Computed values

1. (XeF₂)(N₂O₄) (P1̄, no. 2), (012) face: r2SCAN+rVV10 surface energy 0.1 J/m^2
2. PbGa₂O₄ (Ama2, no. 40): HSE06 with independent particles Abbe number νd calculated with HSE06 bands 28.2, electronic contribution to the relative permittivity from HSE06 bands at the independent-particle level 3.56, HSE06 absorption coefficient at 193 nm 55.72 per μm
3. Zr₂GeAs₃ (P4̄m2, no. 115): r2SCAN meta-GGA intermediate-to-maximum principal plasma frequency ratio 1, flat-surface solar absorptance 47 %, luminous transmittance in daylight (10 nm film) 24 %, −ε1/ε2 at 633 nm 0.00, reflectance at 633 nm 46 %, difference in %R between polarizations (λ = 633 nm) 3 points
4. V₆RhCu (Pm3̄, no. 200), (211) face: r2SCAN meta-GGA work function φ 4.2 eV
5. MnSn2 (I4/mcm): r2SCAN meta-GGA cell volume per atom 21 A^3/atom [expt.: volume 20.13 Å³/atom (diffraction)]
6. Ba₃BiO (Pm3̄m, no. 221): r2SCAN meta-GGA cell volume per atom 32 A^3/atom
7. Er₄CdS₂ (Cmcm, no. 63): r2SCAN meta-GGA D_calc 8.41 g/cc, formation energy with respect to competing phases 0 meV/atom, total density of states (TDOS) at EF 0.61 per eV per atom
8. Pd₆GaAl (P4/mmm, no. 123): r2SCAN meta-GGA heat of formation -0.5 eV per atom